vdW-DF2 predicts that LiNbO3-type LiUO3 has a maximum atom-resolved spin moment of 1.046 Bohr magnetons.
AK13 gives Sr3CoPtO6 in No. 167 a maximum atom-resolved spin moment of 2.615 Bohr magnetons.
HSEsol predicts that a slab model of the (001) surface of RaCrS2 (approximately 9 Å thick, indexed in the ordered unit cell, with Se on the outermost S sites) has a maximum atom-resolved spin moment of 3.473 Bohr magnetons.
GGA-PBEsol predicts that RbCrS2O8 in No. 147 has a maximum atom-resolved spin moment of 2.499 Bohr magnetons.
r²SCAN predicts that Cr2CoGaO6 in No. 146 (remark: doubtful: the moment doesn't fit the electron count, so bands are partly filled on this k-mesh) has a maximum atom-resolved spin moment of 2.989 Bohr magnetons.
HSE03 predicts that Na2Cu3Ge4O12 in No. 2 (remark: not the ground state) has a maximum atom-resolved spin moment of 0.734 Bohr magnetons.
r²SCAN predicts that Ta3VN4(11-20) surface in No. 187 (7.2 Å slab) (remark: doubtful) has a maximum atom-resolved spin moment of 1.218 Bohr magnetons.
DFT-LDA gives a sheet of HfVSnS6 in Cm (2 layers) a maximum atom-resolved spin moment of 0.920 Bohr magnetons.
r2SCAN+rVV10 predicts that Ba3Cr2S6 in No. 167 (remark: not the ground state) has a maximum atom-resolved spin moment of 2.988 Bohr magnetons.
r2SCAN+rVV10 predicts that VSb2Se4 in No. 12 has a maximum atom-resolved spin moment of 2.631 Bohr magnetons.
HSE gives Gd2Si2O7 in P21/c a maximum atom-resolved spin moment of 6.928 Bohr magnetons.
r²SCAN gives Mg16O4AsS11 in No. 8 a maximum atom-resolved spin moment of 0.470 Bohr magnetons.
N12 gives a neutral La vacancy in LaHCl2 in R3m (28-atom cell) (remark: doubtful: differences from other cells or methods may come from unequal k-meshes, smearings or other settings) a maximum atom-resolved spin moment of 0.269 Bohr magnetons.
HISS gives BaLaFeO4(100) surface in No. 107 (7.5 Å slab) a maximum atom-resolved spin moment of 4.184 Bohr magnetons.
HISS gives the (110) surface of LaCu2F6 in C2/m (3.7 Å film) a maximum atom-resolved spin moment of 0.436 Bohr magnetons.
HSE12s predicts that neutral Cu_i in Ba2CuAuO4 in No. 123 (periodic cell with 32 atoms) has a maximum atom-resolved spin moment of 0.754 Bohr magnetons.
HSE predicts that CaNi2RuO6 in No. 146 (remark: doubtful) has a maximum atom-resolved spin moment of 2.093 Bohr magnetons.
r2SCAN+rVV10 gives FeBi2SnO6(010) surface in No. 14 (12.0 Å slab) a maximum atom-resolved spin moment of 3.484 Bohr magnetons.
r2SCAN+rVV10 predicts that MnIn2GeO6 in No. 146 has a maximum atom-resolved spin moment of 4.287 Bohr magnetons.
GGA-PBEsol gives neutral Na_i in NaBiHf2O6 in No. 44 (periodic cell with 30 atoms) (remark: doubtful: differences from other cells or methods may come from unequal k-meshes, smearings or other settings) a maximum atom-resolved spin moment of 0.156 Bohr magnetons.
r2SCAN+rVV10 predicts that BaCoSe2O8 in R-3 has a maximum atom-resolved spin moment of 2.666 Bohr magnetons.
GGA-PBEsol predicts that Cs2UBr6(111) surface in No. 225 (6.4 Å slab) has a maximum atom-resolved spin moment of 1.922 Bohr magnetons.
When LuMnO3 (Pnma) is measured, the ordered moment is 3.37 μB (for Mn, 8 K, neutron powder diffraction). r2SCAN+rVV10 gives perovskite LuMnO3 a maximum atom-resolved spin moment of 3.436 Bohr magnetons.
vdW-DF2 predicts that Y2MnS4 in Cmc21 (remark: not the ground state) has a maximum atom-resolved spin moment of 4.274 Bohr magnetons.